Calculated properties

r2SCAN+rVV10 gives rhombohedral GaGeS in R-3m, no. 166 a calculated band gap of 0.40 eV. r2SCAN predicts that orthorhombic KNaPb2O3 in P222_1, no. 17 has a calculated band gap of 1.80 eV. HSE06 gives tetragonal RbScO2 in I-42d, no. 122 a calculated band gap of 4.99 eV. r2SCAN gives monoclinic WTeO5 in P2_1, no. 4 a calculated band gap of 2.69 eV. r2SCAN+rVV10 predicts that rhombohedral TlPb3S3F in R3m, no. 160 has a calculated band gap of 0.65 eV. HSE06 predicts that Na2SO3 in P-3 has a calculated band gap of 6.45 eV. DD-r2SCANH predicts that cubic LiCa4B3N6 in Im-3m, no. 229 has a calculated band gap of 4.31 eV. r2SCAN predicts that trigonal Mg2Zr in P-3m1, no. 164 has a calculated band gap of 0.00 eV. HSE06 gives LiVWO6 in R3 a calculated band gap of 3.90 eV. r2SCAN gives tetragonal K2Ta2O5 in P4_2/mmc, no. 131 a calculated band gap of 0.00 eV. DD-r2SCANH with spin-orbit coupling gives trigonal LaGeTaO6 in P312, no. 149 a calculated band gap of 6.16 eV. DD-r2SCANH with spin-orbit coupling predicts that Li2Ba2CeO5 in C2/m has a calculated band gap of 4.90 eV. r2SCAN predicts that InBO2 in P63/m has a calculated band gap of 1.88 eV. PBE gives hexagonal Ca3NiGa3Ge2 in P-62m, no. 189 a calculated band gap of 0.00 eV. Experiment gives CdIn2Te4 (I-4) a band gap of 1.26 eV. DD-RSH-CAM with spin-orbit coupling gives defect chalcopyrite CdIn2Te4 in I-4 a calculated band gap of 1.61 eV. r2SCAN gives LiRu2Rh2 in R-3m a calculated band gap of 0.00 eV.